Computed values

Calculations on Y₂Mn₃FeSi₄ [P4̄m2] (+4.5% shear strain between [001] and [110]) with r2SCAN yield a density of states within about 0.2 eV of the Fermi energy of 0.529 states/eV per atom, a spin polarization around the Fermi energy of -29.26 % and a maximum local spin moment of 2.455 Bohr magnetons.

With r2SCAN, we obtain for InSbF₆ [C2/m] (+1.5% uniaxial strain along [100]) (remark: doubtful) an electron band mass of 0.57 m_e.

Calculations on C8H9ClN2O3 [P-1] with r²SCAN+D3(BJ) (remark: doubtful) yield a directionally averaged hole effective mass (harmonic mean) of 4.096 m_e.

Calculations on Ag₂GaBiGeO₆ [C2] with mBEEF yield an electron band mass of 1.26 m_e.

With rev-vdW-DF2, we obtain for Cu₂Se₃ [Cmcm] (+2.4% biaxial strain in the (010) plane) a density of states within about 0.2 eV of the Fermi energy of 0.486 states/eV per atom, an energy difference ΔE with respect to the unstrained lattice of 3.629 meV atom⁻¹ and an average in-plane stress (tensile positive) of 1.344 GPa.

Calculations on NiAs-type PtSb [P63/mmc] with r2SCAN yield a volume per atom of 21 Å3/atom. Experimentally, it has a volume of 20.20 Å³/atom (diffraction).

Calculations on BaCaCdSb₂ [Cmc2₁] (+1% uniaxial strain along [100]) with HSE06 yield a volume per atom of 34 Å3/atom.

With PBEsol, we obtain for Rb₂AgLaCl₆ [Fm3̄m] (+1.5% biaxial strain in the (110) plane) a volume per atom of 32 Å3/atom.